formula & space group & system & theory & remark & atomic volume [Å³ per atom] & experiment \\
\hline
In$_{3}$PAsSb & No. 44 & - & DFT (PBEsol) & - & 29.3 & - \\
TiPtSSe3 & P3m1 & - & PBEsol+D3(BJ)-ATM & - & 19.1 & - \\
Pd2NiB3 & Cmcm & - & CHGNet 0.3.0 (machine-learned potential) & - & 9.9 & - \\
TiWO$_{5}$ & No. 38 & (010)-plane biaxial strain: +1.2% & DFT (PBE) & - & 13.5 & - \\
GaAlNP & No. 25 & - & PET-OMat-S (machine-learned potential) & - & 15.5 & - \\
Ga5AlN6 & Cm & -1.2% biaxial strain in the (001) plane & SevenNet-l3i5 (machine-learned potential) & - & 11.4 & - \\
Y$_{2}$Sc$_{3}$N$_{5}$ & No. 139 & - & DFT (PBEsol) & - & 12.5 & - \\
GeSi$_{3}$ & No. 31 & (010)-plane biaxial strain: +1.5% & GFN1-xTB (tight binding) & - & 23.0 & - \\
wurtzite InAs & P63mc & - & DFT (PBEsol) & - & 28.3 & InAs (F-43m): volume 27.79 Å³/atom (diffraction) \\
MoCrB$_{4}$ & No. 191 & +2.25% strain applied along the [1$\bar{1}$00] axis & SevenNet-l3i5 (machine-learned potential) & - & 8.3 & - \\
beta-Si3N4 & P63/m & -1% biaxial strain in the (0001) plane & PET-OMat-S (machine-learned potential) & - & 10.5 & unstrained Si3N4 (P63/m): volume 10.42 Å³/atom (diffraction) \\
L12 Fe$_{3}$Pt & No. 221 & (001)-plane biaxial strain: +1% & EAM (force field) & - & 11.9 & unstrained Fe3Pt (Pm-3m): volume 14.49 Å³/atom (diffraction) \\
TaVCN & No. 156 & - & DFT (PBE) & - & 10.2 & - \\
CuGaTi$_{2}$O$_{6}$ & No. 146 & -0.8% strain applied along the [1$\bar{1}$00] axis & DFT (PBE) & - & 10.5 & - \\
HfNbO4 & P4/mmm, #123 & - & DFT (PBEsol) & - & 10.3 & - \\
TaNbBi$_{2}$ & No. 8 & - & DFT (PBE) & - & 23.3 & - \\
WS$_{2}$ (tungsten(IV) sulfide) & No. 194 & - & PBE+D3(BJ) & - & 17.4 & volume 17.68 Å³/atom (diffraction) \\
B$_{2}$Al$_{3}$P$_{2}$As$_{3}$ & No. 44 & - & DFT (PBEsol) & - & 18.0 & - \\
GeSi$_{5}$N$_{8}$ & No. 6 & +3% strain applied along the [010] axis & PET-MAD-S 1.6 (machine-learned potential) & - & 10.9 & - \\
IrSn$_{2}$ & No. 225 & - & rev-vdW-DF2 & - & 22.7 & volume 21.22 Å³/atom (diffraction) \\
PbBr2 & Cmce & - & r2SCAN+rVV10 & doubtful: a label or description may not fit the structure that was computed & 36.0 & PbBr2 (Pnma): volume 30.34 Å³/atom (diffraction) \\
ScGaAl2O6 & R3 & - & SevenNet-0 (machine-learned potential) & - & 9.8 & - \\
Ta$_{2}$NbGe$_{6}$ & No. 21 & - & DFT (PBE) & - & 16.4 & - \\
Cu$_{4}$GaVO$_{8}$ & No. 119 & - & DFT (PBEsol) & - & 10.9 & - \\
Hg$_{4}$S$_{2}$SeTe & No. 156 & P3m1 configuration, 20% heteroatomic pairs & r2SCAN meta-GGA & - & 29.3 & - \\
Y$_{4}$FeGa$_{6}$Ge$_{6}$ & No. 229 & - & DFT (PBE) & - & 18.9 & - \\
Hf$_{2}$C & No. 166 & - & r2SCAN meta-GGA & - & 16.3 & - \\
Li$_{2}$AgBi & No. 225 & - & PET-OMat-S (machine-learned potential) & - & 19.2 & Li2AgBi (F-43m): volume 19.10 Å³/atom (diffraction) \\
InTaN$_{2}$O & No. 12 & external pressure of 12 GPa & DFT (PBEsol) & - & 11.5 & - \\
FeNbO4 & Cmmm & spins alternating (010) planes & DFT (PBEsol) & - & 11.0 & FeNbO4 (P2/c): volume 10.82 Å³/atom (diffraction) \\
AgBaF3 & Pm-3m & - & PET-MAD-S 1.6 (machine-learned potential) & - & 18.1 & - \\
CaY2CrO6 & R-3 & - & DFT (PBEsol) & - & 12.4 & - \\